crystal; symmetry; case; method; remark; result; experimental value
TiPdNiAl; F-43m, cubic; neutral Ni monovacancy, 32-atom cell, chemical potentials of the pure elements; PBEsol; -; defect formation energy 1.31 eV; -
tetragonal PdS; -; Sb substituting for Pd (site 2 of 3), x_Sb = 12.5%; HSE06; -; "calculated widest gap near the Fermi level 0.317 eV; calculated gap between filled and empty levels 0.000 eV"; PdS (P42/m): band gap 1.6 eV (approximate, n-type)
HfPd9Zn2; P4/mmm; Mg substituting for Zn, 1 in 4; PBEsol; -; substitution energy -0.58 eV; -
MnCo3Ga4; P4/mmm; -; PET-OMat-S (machine-learned potential); -; volume 12.3 Å³ per atom; -
MgCd4O5; I4/m, tetragonal; -; HSE06; -; "lattice constant a 7.315 Å; lattice constant c 4.619 Å; density 7.443 g/cm³; mean distance to the nearest neighbour 2.224 Å; shortest distance between two atoms 2.154 Å"; -
Hf4ZrCo5; P4/mmm, tetragonal; (101) facet, 9.2-Å-thick slab; HSE06; doubtful: it includes the strain energy of another functional's geometry; surface energy 2.65 J/m²; -
Ba3MgGe2; Ibam, orthorhombic; -; MACE-MPA-0 (machine-learned potential); -; "shear modulus (Hill average) 8.79 GPa; Young's modulus (Hill average) 22.98 GPa; Poisson's ratio (Hill average) 0.308; longitudinal speed of sound in a polycrystal 2.676 km/s; transverse speed of sound in a polycrystal 1.410 km/s; elastic Debye temperature 141.6 K"; -
Ti13Nb3; Amm2, orthorhombic; Ta substituting for Ti (site 1 of 7), 1 in every 26 substituted; HISS; -; density of states within about 0.4 eV of the Fermi level 0.699 states/eV per atom; -
InAl2P2Sb; Cm, monoclinic; N substituting for P (next to 3 Al and 1 In), 1 in every 12 substituted; LDA; doubtful: it includes the strain energy of another functional's geometry; substitution energy -0.06 eV; -
BaScAuSe3; P21/m; -; PBEsol; -; volume 24.7 Å³ per atom; -
TaIrCo; P63/mmc; (10-10) surface, 14.6 Å film; HSE06; -; calculated band gap 0.00 eV; -
Ta5NbW6; Immm; neutral W vacancy (next to 1 Nb and 7 Ta), 24-atom cell; r2SCAN; -; "mean outward shift of the defect site's first shell of neighbours -0.061 Å; largest shift of a host atom 0.066 Å"; -
V15Rh; Pm-3m, cubic; neutral C interstitial defect, 32-atom simulation cell; PBEsol; -; density of states within about 0.4 eV of the Fermi level 1.206 states/eV per atom; -
stibnite Sb2S3; Pnma, orthorhombic; Mo substituting for Sb (5-fold site), 1 in every 16 substituted; HSE06; -; "calculated widest gap near the Fermi level 1.275 eV; calculated gap between filled and empty levels 1.275 eV; net spin moment of the cell 3 μB; largest spin moment on one atom 2.391 μB"; undoped Sb2S3 (orthorhombic stibnite, Pnma): band gap 1.7 eV (single crystal, optical absorption)
Mg5Pd4Ni; P4/mmm, tetragonal; -; LDA; -; density of states within about 0.4 eV of the Fermi level 0.353 states/eV per atom; -
La6In2Al; P31m, trigonal; -; HSE06; -; density of states within about 0.4 eV of the Fermi level 0.969 states/eV per atom; -
TaNb2WTe8; Imm2; -; r2SCAN+rVV10; -; "lattice constant a 3.664 Å; lattice constant b 27.46 Å; lattice constant c 6.335 Å; density 8.187 g/cm³; mean distance to the nearest neighbour 2.766 Å; mean distance from Nb to its 6 nearest neighbours 2.793 Å"; -
Ta3Ru; P4/mmm, tetragonal; -; PBEsol; doubtful: two programs disagree under PBEsol; "extinction coefficient at 589 nm 3.287; extinction coefficient at 193 nm 2.868"; -
Mg8YZn4; C2/m; neutral Y vacancy, 52-atom cell; LDA; -; density of states within about 0.4 eV of the Fermi level 0.370 states/eV per atom; -
Hf2Zr2TiSe10; Cm; sheet, 1 layer; HSE06+D3; -; electron affinity 5.01 eV; -
stannite Cu2HgSiTe4; -; Mn substituting for Hg, 1 in every 4 substituted; r2SCAN; -; "lattice constant a 6.136 Å; lattice constant c 11.82 Å; mean distance from the doped site to its 4 nearest neighbours 2.762 Å; change in volume per atom -0.678 %"; -
Pd4Ag3Cu; C2/m, monoclinic; Ni substituting for Pd, 1 in every 16 substituted; SevenNet-0 (machine-learned potential); -; substitution energy 0.56 eV; -
Au8Al; I4/mmm, tetragonal; (101) facet, 7.2-Å-thick slab; SevenNet-l3i5 (machine-learned potential); -; surface energy 0.76 J/m²; -
Sr2GeO4; I4/mmm, tetragonal; neutral H interstitial defect, 35-atom cell, chemical potentials of the pure elements; r2SCAN; doubtful: it includes the strain energy of another functional's geometry; defect formation energy 2.57 eV; -
Ni6Zn2Ge; P-62m, hexagonal; -; r2SCAN; -; "lattice constant a 6.774 Å; lattice constant c 2.571 Å"; -
ZnSiSb2; I-42d, tetragonal; (110) facet, 10.7-Å-thick slab; HSE06; -; electron affinity 4.35 eV; -
phi-AgIn2; I4/mcm; Cu substituting for Ag, 1 in 8; r2SCAN; -; density of states within about 0.4 eV of the Fermi level 0.363 states/eV per atom; -
YSc4AlN6; Pmmm, orthorhombic; Ti substituting for Sc (site 2 of 2), 1 in every 8 substituted; HSE06; -; "calculated widest gap near the Fermi level 0.827 eV; calculated gap between filled and empty levels 0.000 eV"; -
Cd2OTe; I-42d, tetragonal; (110) facet, 4.1-Å-thick slab; PBEsol; -; ionization potential 5.72 eV; -
VAl5; -; thin (10-10)-oriented layer, thickness ≈ 13 Å, indexed as {11-20} in the underlying hexagonal cell; PBEsol; -; net moment 0.14 μB per atom; -
Y2Se3; Fddd, orthorhombic; (001) facet, 18.1-Å-thick slab; HISS; -; calculated smallest direct gap 2.814 eV; -
NiAs-type AlAs; P63/mmc; Na substituting for Al, 1 in 18; BEEF-vdW; -; density of states within about 0.4 eV of the Fermi level 0.328 states/eV per atom; -